## K5AgO2Po [P4/mmm]
r²SCAN+D3(BJ)-ATM results
m<sub>h</sub>* (harmonic average over directions): 1.551 m_0

## rutile GeO2 [P42/mnm], +2% uniaxial strain along [001]
Hartree-Fock results
calculated direct gap E<sub>g</sub>,dir: 13.28 eV
experiment: unstrained GeO2 (rutile, P42/mnm): band gap 4.68 eV (10 K, optical absorption)